Task: estimate the PBEsol result for Cu7InO4 (P2/m, No. 10) (at 2 GPa).
Answer: cell volume per atom 13.5 Å^3/atom

Task: estimate the PET-OMAD-S (machine-learned potential) result for HfSiC2 (P3m1, No. 156).
Answer: cell volume per atom 13.0 Å^3/atom

Task: estimate the PBE+D3(BJ) result for TaMoSb2Cl2 (P-6m2).
Answer: cell volume per atom 20.7 Å^3/atom

Q: What does r2SCAN give for LaNbO4 (lanthanum orthoniobate) (P-4m2, No. 115)?
A: The cell volume per atom is 12.6 Å^3/atom.
Measurements on LaNbO4 (C2/c) find a volume of 13.95 Å³/atom (diffraction).